DFT (r2SCAN) predicts that pyrochlore Lu2Mn2O7 has a largest atomic moment of 2.57 μB, a magnetisation of 0.59 T and a lead of parallel spins over the best other order of 1 meV per magnetic atom. Measurements on it find a saturation moment per atom of 0.4727 μB (powder, 5 K, magnetization versus field).